Simulation summary

At the HSE06 level, Ti6IrBi (Pm-3) (at 1.5 GPa) shows an electronic DOS in a window of about ±0.2 eV centered on the Fermi energy of 0.459 states/eV per atom.
At the r2SCAN level, tetragonal Ag1 Ba2 Cu4 Sb3 (P-4m2, No. 115) shows a formation energy from the elements of -0.5 eV/atom.
According to r²SCAN-L, cubic La3 Mg1 Mn1 (Pm-3m, No. 221) has a cell volume per atom of 30 Å³/atom.
According to PBEsol, tetragonal As2 Au1 Cu1 Sr4 (P4/mmm, No. 123) (P4/mmm order with 67% unlike pairs) (remark: doubtful) has an electronic DOS in a window of about ±0.4 eV centered on the Fermi energy of 0.310 states/eV per atom.
According to PBEsol, hexagonal Ga2 Se3 (P6₁, No. 169) (+0.5% biaxial strain in the (10-10) plane) has a cell volume per atom of 25 Å³/atom. Experiment gives unstrained Ga2 Se3 (Cc) a volume of 24.56 Å³/atom (diffraction).
According to MACE-MPA-0 (machine-learned potential), Rh2CuAl4 (R-3m) has an elastic constant C44 of 32.50 GPa, a ν (Hill average) of 0.346, a longitudinal acoustic velocity (polycrystalline average) of 5.893 km s⁻¹, a polycrystalline shear wave velocity of 2.857 km s⁻¹ and a θ_D from elastic constants of 390.2 K.
According to MACE-MPA-0 (machine-learned potential), orthorhombic Nb1 O7 Sc1 Y2 (Cmcm, No. 63) has a softest optical mode frequency at q = 0 (negative if unstable) of -221.9 1/cm.
According to SCAN+rVV10, Pd3Se2 (R32) has a calculated band gap of 0.0 eV.
According to PBEsol, tetragonal La1 Na1 O2 (I4₁/amd, No. 141) has a crystal density of 4.987 g/cm³, an average distance from each atom to its closest neighbor of 2.417 angstrom, a unit-cell parameter a of 4.768 angstrom, a cell length c of 11.36 angstrom and a mean distance between the lanthanum site and the 6 closest atoms of 2.425 angstrom. When it is measured, a = 4.8, c = 11.29 Å (α-LiFeO2 type).
At the MS2 level, cubic Ag3 Ni5 Sn4 Zr4 (P-43m, No. 215) (on the lattice of Zr4Ag3Pd5Sn4) shows an electronic DOS in a window of about ±0.4 eV centered on the Fermi energy of 0.397 states/eV per atom.
According to SevenNet-l3i5 (machine-learned potential), HfZr4C4As (I4/mmm) has an elastic constant C44 of 72.23 GPa, a ν (Hill average) of 0.259, a longitudinal acoustic velocity (polycrystalline average) of 6.661 km s⁻¹, a polycrystalline shear wave velocity of 3.800 km s⁻¹ and a θ_D from elastic constants of 516.2 K.
At the HSE06 level, orthorhombic Ag2 Co1 Cs2 Mg1 S4 (C222, No. 21) shows a net magnetic moment μ of 0.3 μB per atom.
According to LDA, SrGeS2 (P4/mmm) has a directionally averaged hole effective mass (harmonic mean) of 0.093 m_e, a G_VRH of 36.22 GPa, a polycrystalline Young's modulus (Hill) of 91.33 GPa, an elastic constant C11 of 116.5 GPa and an elastic constant C12 of 56.43 GPa.
According to PBEsol, cubic C4 Co1 Li1 O4 (P-43m, No. 215) (at 6 GPa) has a cell volume per atom of 15 Å³/atom.
According to r2SCAN, hexagonal Mn₃Ga (at 4 GPa) (remark: not the ground state) has a unit-cell parameter a of 5.388 angstrom, a cell length c of 4.371 angstrom, a crystal density of 7.087 g/cm³, an average distance from each atom to its closest neighbor of 2.669 angstrom and a minimum distance from Ga to any other atom of 2.674 angstrom. Experiment gives Mn3Ga (P63/mmc) at ambient pressure a = 5.391, c = 4.348 Å. Experiment gives Mn3Ga (tetragonal, I4/mmm) at ambient pressure a density of 7184 kg/m³ (300 K, from X-ray cell).
According to PBEsol, tetragonal Sb1 Te1 U1 (P4/nmm, No. 129) has a net magnetic moment μ of 0.8 μB per atom. In experiments on it, the saturation moment per atom is 0.64 μB (5 K, spontaneous moment from easy-axis magnetisation).
According to EAM (force field), rhombohedral Al4 Cu1 Ni2 (R3m, No. 160) (remark: doubtful: it relaxed to a cell whose proportions differ from the given one's by over 8%; without LO-TO splitting) has a top zone-centre optical mode of 295 1/cm.
According to AM05, fcc Sn (remark: doubtful: the k-mesh, or the interpolation on it, may be too coarse) has a ΔE relative to I4/mmm of 13.09 meV per atom.
According to PBEsol, trigonal H9 Li2 Mg1 Ni3 (P-3m1, No. 164) (+3% biaxial strain in the (0001) plane) has a calculated band gap of 0.0 eV.
At the N12-SX level, CN2OSe2 (P212121) shows a calculated lowest direct band-gap energy E_dir of 2.253 eV and a median energy of optical transitions of 6.180 eV.
At the r2SCAN level, trigonal Al2 In1 (P-3m1, No. 164) shows a cell volume per atom of 19 Å³/atom.
At the LDA level, monoclinic Ge1 Li4 S6 Si1 (Cm, No. 8) shows a calculated lowest direct band-gap energy E_dir of 1.188 eV.
At the GW (G₀W₀@r²SCAN) level, triclinic O11 Sc4 Ta2 (P-1, No. 2) shows a calculated lowest direct band-gap energy E_dir of 5.461 eV.
At the HSE06+D3 level, triclinic C₃H₅NTe₂ (P-1, No. 2) (at 2 GPa) shows a first-shell C bond distance (max.) of 1.303 angstrom and a volume change of -16.09 %.
At the r2SCAN level, monoclinic La2 Na1 O6 Ta1 (P2₁/c, No. 14) (+1.5% shear strain between [010] and [001]) (remark: doubtful) shows an electron effective mass of 2.46 m_e.
At the MS1 level, tetragonal Ir3 Si1 (I4/mcm, No. 140) (+1.5% biaxial strain in the (001) plane) shows a cell volume per atom of 14 Å³/atom.
According to PBEsol, tetragonal Fe1 Ir2 Pd1 Ti2 Tl2 (P-4m2, No. 115) (on the lattice of Ti2FeIr2PdAl2) has an electronic DOS in a window of about ±0.2 eV centered on the Fermi energy of 0.533 states/eV per atom, a spin polarization near the Fermi level of 27.06 %, an elastic constant C11 of 433.4 GPa, an elastic constant C12 of 211.4 GPa, an elastic constant C13 of 378.3 GPa and an elastic constant C33 of 352.0 GPa.
According to HSE06, trigonal Ag2 As1 Ca1 P1 Sr1 (P-3m1, No. 164) (+3% biaxial strain in the (0001) plane) has a calculated lowest direct band-gap energy E_dir of 0.432 eV, an E(ε) − E(0) of 20.22 meV per atom and an average of the two in-plane principal stresses (tension taken as positive) of 4.482 GPa.
At the PBEsol level, cubic Ba4 O3 S1 (P-43m, No. 215) shows a bulk elastic modulus of 47 GPa.
According to PET-OMat-S (machine-learned potential), hexagonal Co3 Si1 (P6₃/mmc, No. 194) has a formation energy from the elements of -0.3 eV/atom.
At the HSEsol level, trigonal Ni12 Si7 V2 (P-3, No. 147) (on the lattice of Hf2Ni12Si7) shows a calculated band gap of 0.0 eV.
At the HSE06 level, rhombohedral F6 Zn1 Zr1 (R-3, No. 148) shows a formation energy from the elements of -3.4 eV/atom.